Crystal  Symmetry  Case  Theory  Remark  V/N [Å3/atom]  observed
Hf8C3N3  C2/m  C2/m order with 67% unlike pairs  SevenNet-0 (machine-learned potential)  -  13.9  -
MnCd4S5  R3m  (0001)-plane biaxial strain: -1%  DFT (LDA)  -  22.9  -
silicon diselenide  P4_2/mnm  -  DFT-PBEsol  -  20.9  SiSe2 (Ibam): volume = 28.25 Å³/atom (diffraction)
Ni3Pt3P2  P-4m2  -  RPBE  -  13.5  -
Ru7W3Ti3  R3m  (0001)-plane biaxial strain: -1.2%  PET-OMat-S (machine-learned potential)  -  15.1  -
MgKHBr2  Pmmm  -  DFT-PBEsol  -  22.8  -
TiNi2Sn  Fm-3m  -  PET-OMat-S (machine-learned potential)  -  14.3  volume = 14.11 Å³/atom (diffraction)
HfSc2SnO6  P4/mmm  at a pressure of 6 GPa  PET-MAD-S 1.6 (machine-learned potential)  -  12.1  -
MgCa  R-3m  ordered variant in R-3m  MEAM (force field)  -  31.9  -
copper aluminate spinel  -  -  DFT-PBEsol  -  9.4  volume = 9.33 Å³/atom (diffraction)
KScSn2O6  Amm2  at 16 GPa  PET-OMat-S+D3(BJ) (machine-learned potential)  -  12.2  -
Cu2Ni2Co  R-3m  (0001)-plane biaxial strain: -1%  EAM (force field)  -  11.2  -
BaCaSn2O6  P4/mmm  -  MACE-MPA-0 (machine-learned potential)  -  14.0  -
PbTiBa2O6  Amm2  (001)-plane biaxial strain: -0.75%  DFT-PBE  -  15.0  -
sudburyite (palladium antimonide)  P6_3/mmc  initial structure: P63/mmc  DFT-r2SCAN  -  20.6  volume = 20.10 Å³/atom (diffraction)
SiGe7  Pmm2  -  GFN1-xTB (tight binding)  -  24.0  -
TaTiBa2O6  P4/mmm  (100)-plane biaxial strain: +2%  DFT-PBE  -  13.9  -
β′-ZnAg  Pm-3m  uniaxial strain ε = +2.25% along [110]  DFT-PBE  doubtful: the k-mesh, or the interpolation on it, may be too coarse  16.2  unstrained ZnAg (Pm-3m): volume = 15.72 Å³/atom (diffraction)
TiLa2MgO6  R-3  -  MACE-MPA-0 (machine-learned potential)  -  12.4  TiLa2MgO6 (P21/c): volume = 12.10 Å³/atom (diffraction)
WNbS2Se2  P3m1  (0001)-plane biaxial strain: +1%  PBE+D3(BJ)  -  19.5  -
Sn3HfO8  C2/m  -  SevenNet-l3i5 (machine-learned potential)  -  12.7  -
rock-salt hafnium carbide  Fm-3m  uniaxial strain ε = +2% along [001]  DFT-PBEsol  -  12.4  -
zinc tin phosphide  P-4m2  -  r2SCAN+SOC  -  22.6  -
Hg5S4Se  Immm  -  DFT (LDA)  -  20.3  -